Simulation summary

We ran DFT-PBEsol on the (11-20) surface of CaV2As2 (P-3m1) (3.9 Å film) (remark: doubtful: the gap is so narrow that the bands may be crossed or inverted) and found that its calculated smallest direct gap is 0.043 eV. When a GeSiO4(110) slab (C2221, #20) (15.2 Å film) is calculated with HSE06@PBE, the calculated smallest direct gap is 5.872 eV. When GaGeTe (R-3m) is calculated with hybrid DFT (HSE06), the calculated smallest direct gap is 0.668 eV. When a two-dimensional (2D) nanosheet of litharge (PbO) (3 layers) is calculated with rev-vdW-DF2, the calculated smallest direct gap is 2.051 eV. Experimentally, bulk PbO (P4/nmm) has a smallest direct gap of 2.84 eV (300 K, optical absorption). When a Mg2Ge3O8(100) slab (C2/m, #12) (9.7 Å film) is calculated with DFT (r2SCAN), the calculated smallest direct gap is 4.245 eV. When a rutile GeO2(100) slab (11.1 Å film) is calculated with DFT-PBEsol, the calculated smallest direct gap is 2.084 eV. Measurements on bulk GeO2 (rutile, P42/mnm) find a band gap of 4.68 eV. We ran HSE06@PBE on the (010) surface of Ta2O5 (Pmmn) (13.0 Å film) and found that its calculated smallest direct gap is 3.788 eV. Experiment gives bulk Ta2O5 (Amm2) a band gap of 4.0 eV (powder, diffuse reflectance). When a ZnO(110) slab (P42/mnm, #136) (17.6 Å film) is calculated with HSE06@PBE, the calculated smallest direct gap is 2.626 eV. Measurements on bulk ZnO (hexagonal, P63mc) find a band gap of 3.35 eV. We ran PBE0@PBE on Zn2SSe (R3m, #160) and found that its calculated smallest direct gap is 3.334 eV. We ran DFT-PBE on InAl3P4 (P3m1) and found that its calculated smallest direct gap is 1.653 eV. We ran hybrid DFT (HSE06) on a two-dimensional (2D) nanosheet of PtS2 (P-3m1, #164) (4 layers) and found that its calculated smallest direct gap is 1.606 eV. We ran PBE0@PBE on a two-dimensional (2D) nanosheet of Ge2SSe (P21/m, #11) (1 layer) and found that its calculated smallest direct gap is 2.407 eV. In the lab, bulk Ge2SSe (alloy, Pnma) shows a smallest direct gap of 1.38 eV (polarised absorption and photoreflectance). We ran HSEsol on a two-dimensional (2D) nanosheet of In2SeS (P-3m1, #164) (2 layers) and found that its calculated smallest direct gap is 2.031 eV. We ran DFT-PBE on a Cs2GeF6(110) slab (Fm-3m, #225) (9.7 Å film) and found that its calculated smallest direct gap is 5.810 eV. We ran DFT-PBEsol on the (10-10) surface of 4H-SiC (P63mc) (5.3 Å film, hydrogen-capped) and found that its calculated smallest direct gap is 3.047 eV. In the lab, bulk SiC (cubic, F-43m) shows a smallest direct gap of 6.0 eV (300 K). When a two-dimensional (2D) nanosheet of BO2N (Pmm2, #25) (1 layer) is calculated with DFT (LDA), the calculated smallest direct gap is 0.250 eV. When the (100) surface of orthorhombic MgGeN2 (Pna21) (5.5 Å film) is calculated with HSE06@PBE, the calculated smallest direct gap is 2.791 eV. As measured, MgGeN2 (Pna21) has a band gap of 4.28 eV (film, optical transmittance). When cooperite (PtS) is calculated with HSE06@PBE, the calculated smallest direct gap is 1.608 eV. Experiment gives it an optical gap of 0.8 eV (300 K, direct). When the (110) surface of MgZnO2 (P4/mmm) (6.4 Å film) is calculated with DFT-PBEsol, the calculated smallest direct gap is 2.658 eV. Experiment gives MgZnO2 (alloy, P63mc) a band gap of 4.5 eV (film). When a KRbAu2(110) slab (Fm-3m, #225) (8.7 Å film) is calculated with hybrid DFT (HSE06), the calculated smallest direct gap is 1.194 eV. We ran HSE06@PBE on LaAlH6 (R-3m, #166) and found that its calculated smallest direct gap is 4.231 eV. We ran HSE06@PBE on the (001) surface of moganite (SiO2) (10.3 Å film) and found that its calculated smallest direct gap is 3.878 eV. As measured, bulk SiO2 (P42/mnm) has an optical gap of 8.75 eV (single crystal, 290 K, optical absorption threshold). When a Pb2ZrTiO6(010) slab (Amm2, #38) (4.0 Å film) is calculated with DFT (LDA), the calculated smallest direct gap is 1.532 eV. When a Cd2PCl(11-20) slab (P3m1, #156) (8.6 Å film) is calculated with hybrid DFT (HSE06), the calculated smallest direct gap is 1.702 eV. We ran SCAN on a BAl2P2As(100) slab (Imm2, #44) (5.5 Å film) and found that its calculated smallest direct gap is 0.585 eV. When Ga2AlN3 (Imm2, #44) is calculated with revPBE, the calculated smallest direct gap is 2.378 eV. When Ga2AlN3 (alloy, P63mc) is measured, the band gap is 4.09 eV (film, photoluminescence peak). When a two-dimensional (2D) nanosheet of InGaS2 (R3m, #160) (1 layer) is calculated with DFT (LDA), the calculated smallest direct gap is 2.335 eV. We ran DFT (LDA) on a SnTe2(001) slab (Pa-3, #205) (7.5 Å film) and found that its calculated smallest direct gap is 0.616 eV. When a two-dimensional (2D) nanosheet of 3R-MoSe2 (R3m, #160) (1 layer) is calculated with DFT (LDA), the calculated smallest direct gap is 1.393 eV. In the lab, bulk MoSe2 (P63/mmc) shows a smallest direct gap of 1.47 eV (single crystal, optical absorption). We ran DFT (LDA) on a two-dimensional (2D) nanosheet of Bi2PCl2I (Pmn21, #31) (2 layers) and found that its calculated smallest direct gap is 1.041 eV. When A-type Y2O3 (P-3m1) is calculated with DFT (LDA), the calculated smallest direct gap is 4.256 eV. In the lab, Y2O3 (Ia-3) shows a band gap of 5.6 eV (approximate). We ran HSE06@PBE on a two-dimensional (2D) nanosheet of Hf3ZrSSe7 (Cm, #8) (2 layers) and found that its calculated smallest direct gap is 1.201 eV.